## GeWSe4 (space group P2/m, monoclinic), same cell size and shape as SnWSe4
rev-vdW-DF2 results
mean distance to the nearest neighbour: 2.569 Å
mean distance from the Ge site to its 6 nearest neighbours: 2.725 Å

## BiSb3Te6 (space group R-3m, rhombohedral)
PBE+D3 results
theoretical band gap: 0.0 eV
expt.: BiSb3Te6 (alloy, R-3m): band gap = 0.17 eV (FTIR absorption edge)

## HfSrSb2Te2 (space group P4mm, tetragonal)
PET-OMat-S (machine-learned potential) results
remark: without LO-TO splitting
highest zone-center phonon frequency: 138 cm-1

## Al2YLaO6 (space group P4/mmm, tetragonal), at 5 gigapascals
PBE results
mean electron effective mass: 0.51 m_e

## ordered ZrSi0.5Ge0.5 (space group Pmn21, orthorhombic), biaxial ε∥ = -2%, (001) plane
PBEsol results
longest distance from Zr to its first shell of neighbours: 2.960 Å
strain normal to the (001) plane: 1.092 %

## Bi2PbTe4, 2D sheet
PBEsol results
ionization energy: 5.4 eV

## SbFeSe3 (space group R3, rhombohedral), +1.6% [11-20] uniaxial strain
PBEsol results
volume: 22 Å³/atom

## ZnHgCd2Se4 (space group Cm, monoclinic)
PBE0@PBE results
theoretical band gap: 1.5 eV

## CdZn4Se5 (space group I-4m2), -3% uniaxial strain along [001]
MACE-MPA-0 (machine-learned potential) results
volume: 25 Å³/atom

## HfSrSi3O9 (space group P-6c2, hexagonal)
r2SCAN results
hole mass (harmonic mean over directions): 2.831 m_e

## CoFeB2 (space group P21/m, monoclinic)
PET-OMat-S (machine-learned potential) results
formation energy: -0.4 eV/atom

## Ga3PAs2 (space group P3m1, trigonal), 33% unlike-species pairs, P3m1 ordering
r²SCAN+D3(BJ) results
remark: doubtful: it includes the strain energy of another functional's geometry
energy relative to the P63mc order: -0.020 meV/atom

## W5Ti2 (space group Fmmm, orthorhombic), +1% [100] uniaxial strain
EAM (force field) results
energy relative to the unstrained cell: 1.437 meV/atom
uniaxial stress, positive in tension: 2.813 GPa

## Ge7C (space group P-43m, cubic)
PBEsol results
density of states within about 0.2 eV of the Fermi level: 0.098 states/eV per atom

## PZT 50/50 (space group I4/m, tetragonal)
PBE results
remark: doubtful
mean electron effective mass: 0.80 m_e

## lead iron tantalate (space group P4/mmm, tetragonal)
PBEsol results
remark: not the ground state
lattice constant a: 3.947 Å
lattice constant c: 8.047 Å
density: 9.895 g/cm³
mean distance to the nearest neighbour: 2.107 Å
shortest distance from Fe to its first shell of neighbours: 1.974 Å
longest distance from Fe to its first shell of neighbours: 2.043 Å

## L10 PtNi (space group P4/mmm, tetragonal)
MEAM (force field) results
energy relative to the P2 structure: -36.40 meV/atom

## AgO4I (space group I-42m, tetragonal), biaxial ε∥ = -1%, (001) plane
PBE+D3(BJ) results
lattice constant a: 5.157 Å
lattice constant c: 7.206 Å
density: 5.177 g/cm³
mean distance to the nearest neighbour: 1.907 Å
shortest distance from I to its first shell of neighbours: 1.808 Å
longest distance from I to its first shell of neighbours: 1.808 Å
expt.: unstrained AgO4I (I41/a): density = 5.57 g/cm³

## zinc-blende aluminum arsenide, +1.5% [111] uniaxial strain
PBEsol results
hole mass (harmonic mean over directions): 0.229 m_e
energy relative to the unstrained cell: 1.948 meV/atom
uniaxial stress, positive in tension: 1.857 GPa

## Si6CSn5 (space group Cm, monoclinic), -2.4% [100] uniaxial strain
PBE results
density of states within about 0.4 eV of the Fermi level: 0.382 states/eV per atom
energy relative to the unstrained cell: 1.945 meV/atom
uniaxial stress, positive in tension: -0.981 GPa

## ordered W0.5Mo0.5O3 (space group P21, monoclinic), biaxially strained by +2% in the (001) plane, cell otherwise fixed
PBEsol results
remark: doubtful
hole mass (harmonic mean over directions): 1.565 m_e

## cubic lanthanum titanium trioxide (space group Pm-3m, cubic), at 4 gigapascals
SCAN results
density of states within about 0.2 eV of the Fermi level: 0.384 states/eV per atom

## Ruddlesden-Popper strontium orthostannate (space group I4/mmm, tetragonal), biaxial ε∥ = -1%, (001) plane
rigid-ion Morse (force field) results
volume: 15 Å³/atom

## CrNiSm3O8 (space group P-1, triclinic)
PBE+U results
lattice constant a: 5.681 Å
lattice constant b: 7.037 Å
lattice constant c: 8.976 Å

## perovskite MgGeO3 (space group Pnma), +1.5% uniaxial strain along [001]
PBEsol results
mean electron effective mass: 0.38 m_e

## GaInNAs (space group R3m, rhombohedral)
MACE-MPA-0 (machine-learned potential) results
volume: 19 Å³/atom

## SnSiS2Se2 (space group C2, monoclinic)
PBEsol results
shortest distance from Sn to its first shell of neighbours: 2.444 Å
longest distance from Sn to its first shell of neighbours: 2.547 Å

## SnMg3Se2Te2 (space group Pmmm, orthorhombic), +2.25% [001] uniaxial strain
PBEsol results
density of states within about 0.2 eV of the Fermi level: 0.070 states/eV per atom
energy relative to the unstrained cell: 3.010 meV/atom
uniaxial stress, positive in tension: 1.725 GPa

## ordered GaTe0.5Se0.5 (space group P3m1, trigonal), [11-20] axis strained by +1.6%, remaining dimensions unchanged
PBE+D3(BJ) results
mean distance to the nearest neighbour: 2.521 Å
shortest distance from Ga to its first shell of neighbours: 2.443 Å
longest distance from Ga to its first shell of neighbours: 2.653 Å

## ordered AlP0.25As0.75 (space group Cm, monoclinic), biaxial ε∥ = -0.75%, (001) plane
GLLB-SC results
theoretical smallest direct gap: 3.002 eV

## MgCaS2 (space group R-3m, rhombohedral)
MACE-MPA-0 (machine-learned potential) results
shear modulus (Hill average): 42.08 GPa
Young's modulus (Hill average): 104.1 GPa
elastic constant C11: 118.5 GPa
elastic constant C12: 39.44 GPa
elastic constant C13: 37.85 GPa
elastic constant C33: 125.7 GPa

## AuInLi6S4 (space group R-3, rhombohedral)
PET-OMAD-S (machine-learned potential) results
lowest optical phonon at the zone centre (negative if imaginary): -46.89 cm⁻¹